Computed values

Calculations on KSr₂SbO [P4/mmm, No. 123] with HSE yield a calculated band gap of 1.1 eV. Calculations on scandium triiodide [R3̄, No. 148] (under biaxial strain of -1.5% in the (0001) plane) with DD-RSH-CAM yield a calculated band gap of 3.7 eV. Calculations on Zr3S3SeTe2 [Cm] with HISS yield a calculated band gap of 1.1 eV. Calculations on Ag₃SbO₄ [P4̄3n, No. 218] with HISS (remark: doubtful) yield a calculated band gap of 1.6 eV. Calculations on In₂Ga₂P₃As [Cmm2, No. 35] with HSE yield a calculated band gap of 1.4 eV. Calculations on YLaIrZn [F-43m] with LAK yield a calculated band gap of 0.0 eV. With DFT-LDA, we obtain for PN₂F₅ [Immm, No. 71] a calculated band gap of 6.6 eV. Calculations on Ga3AlP2N2 [Amm2] with r2SCAN0 yield a calculated band gap of 1.3 eV. Calculations on BeHgMg₂Se₄ [R3m, No. 160] with evGW0@PBEsol yield a calculated band gap of 1.7 eV. Calculations on C16 Zr₂Ni [I4/mcm, No. 140] (under uniaxial strain of +0.75% in the [110] direction) with AM05 yield a calculated band gap of 0.0 eV. In experiments on unstrained Zr2Ni (I4/mcm), the band gap is 0 eV (a metal, no gap). With HSE, we obtain for Ba₂Sr₂Ti₂Te₇Se [P1, No. 1] a calculated band gap of 1.9 eV. Calculations on Ti₃V₃Mo₂WCo₃ [Imm2, No. 44] with HSE yield a calculated band gap of 0.0 eV. Calculations on PbSnSTe [P2₁/m, No. 11] with GGA-PBEsol yield a calculated band gap of 0.5 eV. With r²SCAN, we obtain for In2Ga2Sb3As [P3m1] (+3% biaxial strain in the (0001) plane, other dimensions held) a calculated band gap of 0.0 eV. Calculations on Li₃InAl₂S₆ [I4̄, No. 82] with DD-r2SCANH yield a calculated band gap of 5.2 eV. Calculations on Ga₂Al₂PAs₃ [Fmm2, No. 42] with HSE yield a calculated band gap of 2.0 eV. With GLLB-SC, we obtain for Ge2N2O [Cmc21] (+1.6% biaxial strain in the (001) plane, other dimensions held) a calculated band gap of 4.5 eV. With DFT-LDA, we obtain for CrB-type niobium monoboride [Cmcm, No. 63] (+1.6% equibiaxial strain in (001), other strain components zero) a calculated band gap of 0.0 eV. As measured, unstrained NbB (B_f, Cmcm) has a band gap of 0 eV (a metal, no gap). Calculations on rutile ruthenium(IV) oxide (uniaxially strained by +1.5% along [100], zero transverse strain) with HSE yield a calculated band gap of 0.0 eV. In experiments on unstrained RuO2 (P42/mnm), the band gap is 0 eV (a metal, no gap). With r²SCAN, we obtain for Pt₂Co₅NiGe₄ [Fmm2, No. 42] a calculated band gap of 0.0 eV. Calculations on AgHS [Aem2] (-0.75% biaxial strain in the (100) plane) with LC-ωPBE yield a calculated band gap of 8.0 eV. With evGW0@r2SCAN, we obtain for 1T-SnSe2 [P-3m1] a calculated band gap of 1.4 eV. Experimentally, it has a band gap of 1.02 eV. Calculations on Fe2CoGe [P4/mmm] (-0.5% biaxial strain in the (100) plane) with HISS yield a calculated band gap of 0.0 eV. With B1WC, we obtain for Cd₂Hg₃Zn₃S₈ [P3m1, No. 156] a calculated band gap of 1.2 eV. With rev-vdW-DF2, we obtain for Hf₂Sn₂PtS₁₀ [P3̄m1, No. 164] a calculated band gap of 0.7 eV. Calculations on Ta₂BeCo₃ [R3̄m, No. 166] with MN12-SX yield a calculated band gap of 0.0 eV. Calculations on Sc2InAlN4 [Cmmm] (-3% biaxial strain in the (100) plane) with SCAN yield a calculated band gap of 1.2 eV. Calculations on yttrium dialuminide [P6₃/mmc, No. 194] with HSEsol+SOC yield a calculated band gap of 0.0 eV. In the lab, YAl2 (Fd-3m) shows a band gap of 0 eV (a metal, no gap). Calculations on Zr4GaN3 [Pm-3m] with DFT-LDA yield a calculated band gap of 0.0 eV. Calculations on Cs2SICl3Br2 [Fmm2] with GGA-PBEsol yield a calculated band gap of 1.3 eV. Calculations on ordered ZnSe₀.₅Te₀.₅ [P3m1, No. 156] with HSE yield a calculated band gap of 1.4 eV. When ZnSe0.5Te0.5 (alloy, F-43m) is measured, the band gap is 2.12 eV. Calculations on CaRhNi [Imma, No. 74] with HISS yield a calculated band gap of 0.0 eV.